Ba5In2Al2IrO13Cl (P63/mmc): theory against experiment

Volume: calculated: DFT (r2SCAN) 15.71 Å³/atom | experiment: 15.55 Å³/atom (diffraction)